Mo3Te4 in R-3 by HSE06 hybrid DFT → calculated widest gap near the Fermi level 1.026 eV; vs observed: band gap = 0 eV (hR15, a metal, no gap)
monoclinic LiLa₂RuO₆ in C2/m, no. 12, Re_Ru, on 1 of 4 sublattice sites by PBEsol0 (remark: not the ground state; doubtful) → calculated widest gap near the Fermi level 0.785 eV, calculated gap between filled and empty levels 0.000 eV, net spin moment of the cell 7 μB, largest spin moment on one atom 1.990 μB
monoclinic BeV₂O₆ in C2, no. 5 by DFT (PBEsol) → calculated widest gap near the Fermi level 2.381 eV, calculated gap between filled and empty levels 2.381 eV
cubic LiCa₂TcH₆ in Fm3̄m, no. 225 by r2SCAN+rVV10 → calculated widest gap near the Fermi level 2.397 eV, calculated gap between filled and empty levels 2.397 eV
rhombohedral GaS in R3̄m, no. 166, Pb_S, on 1 of 14 sublattice sites by DD-r2SCANH → calculated widest gap near the Fermi level 1.221 eV, calculated gap between filled and empty levels 1.221 eV; vs observed: GaS (3-layer polytype, R-3m): band gap = 2.55 eV (film, room-temperature photoluminescence)
orthorhombic GaAl₅As₃Sb₃ in Pmm2, no. 25, Te_Sb (site 3 of 3), on 1 of 6 sublattice sites by r2SCAN meta-GGA → calculated widest gap near the Fermi level 1.159 eV, calculated gap between filled and empty levels 0.000 eV
trigonal Cd₂ZnS₂Te in P3m1, no. 156, Hg_Cd (next to 4 S), on 1 of 8 sublattice sites by HSE06 hybrid DFT → calculated widest gap near the Fermi level 0.464 eV, calculated gap between filled and empty levels 0.464 eV
B1 ZnO, Br_O, on 1 of 16 sublattice sites by HSE06 hybrid DFT → calculated widest gap near the Fermi level 2.084 eV, calculated gap between filled and empty levels 0.000 eV; vs observed: undoped ZnO (phase not stated): band gap = 3.37 eV (intrinsic ZnO)
wolframite InNbO₄, Ag_Nb, on 1 of 4 sublattice sites by r2SCAN+rVV10 → calculated widest gap near the Fermi level 2.299 eV, calculated gap between filled and empty levels 0.982 eV
Cu2CdGeTe4 in I-42m, Re substituting for Cu, 1 in 8 by HSE06 hybrid DFT → calculated widest gap near the Fermi level 0.296 eV, calculated gap between filled and empty levels 0.000 eV
ilmenite-type ZnSiO₃, Ir_Si, on 1 of 8 sublattice sites by optB86b-vdW → calculated widest gap near the Fermi level 2.228 eV, calculated gap between filled and empty levels 0.000 eV
triclinic H₄CdCN₂OCl₂ in P1̄, no. 2, Te_Cl (2-fold site), on 1 of 8 sublattice sites by DD-RSH-CAM (remark: doubtful) → calculated widest gap near the Fermi level 3.049 eV
tetragonal BaCuPS₄ in I4̄, no. 82 by mTASK → calculated widest gap near the Fermi level 3.140 eV, calculated gap between filled and empty levels 3.140 eV
AlAs, Ir_Al, on 1 of 27 sublattice sites by DFT (PBEsol) (remark: doubtful) → calculated widest gap near the Fermi level 0.315 eV; vs observed: undoped AlAs (zinc blende, F-43m): band gap = 2.1 eV (photoresponse of surface barrier contact)
Sr3IrO6 in R-3, S substituting for O (site 1 of 2), 1 in 24 by r2SCAN meta-GGA (remark: not the ground state) → calculated widest gap near the Fermi level 0.640 eV, calculated gap between filled and empty levels 0.640 eV
rhombohedral RbNbCl₆ in R3̄m, no. 166, Cs_Rb, Cs doping level: 25% by revPBE0+SOC (remark: doubtful: it relaxed to a cell whose proportions differ from the given one's by over 8%) → calculated widest gap near the Fermi level 4.210 eV, calculated gap between filled and empty levels 4.210 eV
monoclinic Y₂C₃N₆ in C2/m, no. 12 by HSE06 hybrid DFT → calculated widest gap near the Fermi level 3.618 eV, calculated gap between filled and empty levels 3.618 eV
monoclinic In₂Si₂O₇ in C2/m, no. 12 by vdW-DF → calculated widest gap near the Fermi level 3.058 eV, calculated gap between filled and empty levels 3.058 eV
rock-salt YN in Fm3̄m, no. 225, La_Y, on 1 of 27 sublattice sites by DD-r2SCANH+SOC → calculated widest gap near the Fermi level 1.148 eV, calculated gap between filled and empty levels 1.148 eV; vs observed: undoped YN (Fm-3m): band gap = 1.5 eV
triclinic Ca₂Mn₂O₂SSe in P1, no. 1, V_Se[0], 32-atom host supercell by WC → calculated widest gap near the Fermi level 1.139 eV, calculated gap between filled and empty levels 1.139 eV
monoclinic Mg₂HgZnTe₄ in Pm, no. 6, Bi_Te (next to 1 Hg, 1 Mg and 2 Zn), on 1 of 16 sublattice sites by HSE06 hybrid DFT → calculated widest gap near the Fermi level 0.975 eV, calculated gap between filled and empty levels 0.000 eV
rhombohedral GeTe by DD-r2SCANH → calculated widest gap near the Fermi level 0.689 eV, calculated gap between filled and empty levels 0.689 eV; vs observed: optical gap = 0.5 eV
tetragonal Ag₂InBSe₄ in I4̄, no. 82, Ti_In, on 1 of 4 sublattice sites by HSE06 hybrid DFT → calculated widest gap near the Fermi level 1.568 eV, calculated gap between filled and empty levels 1.568 eV, net spin moment of the cell 1 μB, largest spin moment on one atom 0.887 μB
orthorhombic CoFeNiO₄ in Imma, no. 74, V_O[0] (next to 2 Co, 1 Fe and 1 Ni), 28-atom host supercell by HISS → calculated widest gap near the Fermi level 1.891 eV, calculated gap between filled and empty levels 1.891 eV, net spin moment of the cell 28 μB, largest spin moment on one atom 4.059 μB
tetragonal ordered Sn₀.₃₇₅Si₀.₆₂₅ in I4̄2m, no. 121, Sb_Sn (site 2 of 2), on 1 of 15 sublattice sites by DFT-LDA → calculated widest gap near the Fermi level 0.427 eV, calculated gap between filled and empty levels 0.000 eV
gamma-GaSe in R3m, no. 160, Rh_Se (site 2 of 2), on 1 of 14 sublattice sites by r2SCAN+rVV10 → calculated widest gap near the Fermi level 1.016 eV, calculated gap between filled and empty levels 0.000 eV; vs observed: undoped GaSe (R3m): band gap = 2.1 eV (Photoluminescence)
monoclinic HgZn₅SeTe₅ in Cm, no. 8 by GW (G0W0@r2SCAN) → calculated widest gap near the Fermi level 1.460 eV, calculated gap between filled and empty levels 1.460 eV
rhombohedral InAl₃P₃As in R3m, no. 160 by HSE06 hybrid DFT → calculated widest gap near the Fermi level 1.921 eV, calculated gap between filled and empty levels 1.921 eV
monoclinic Rb₂BaO₂ in C2/m, no. 12, Na_Ba, on 1 of 7 sublattice sites by HISS → calculated widest gap near the Fermi level 0.773 eV, calculated gap between filled and empty levels 0.162 eV, net spin moment of the cell 1 μB, largest spin moment on one atom 0.348 μB
rhombohedral CsHSe in R3m, no. 160, Hᵢ[0], 36-atom host supercell by RS-DDH (remark: doubtful) → calculated widest gap near the Fermi level 3.146 eV
hexagonal YGaO₃ in P6₃cm, no. 185, Sn_Ga, on 1 of 6 sublattice sites by HSE06 hybrid DFT → calculated widest gap near the Fermi level 3.496 eV, calculated gap between filled and empty levels 0.000 eV
high-pressure δ-V₂O₅ by HSE06 hybrid DFT → calculated widest gap near the Fermi level 2.779 eV, calculated gap between filled and empty levels 2.779 eV; vs observed: V2O5 (Pmmn): band gap = 2.17 eV